MACE-MPA-0 (machine-learned potential) gives NiWF6 [R-3] an atomic volume of 14.4 A^3/atom. HSE06 gives Co2FeGa [P4/mmm] an atomic volume of 12.1 A^3/atom. Experiment gives Co2FeGa (Fm-3m) a volume of 11.80 Å³/atom (diffraction). PBEsol gives Ge3Si3C2 [Pmm2] (at 1.5 GPa) an atomic volume of 15.5 A^3/atom. r2SCAN-L gives Hf4InGaO2 [P-6m2] an atomic volume of 15.9 A^3/atom.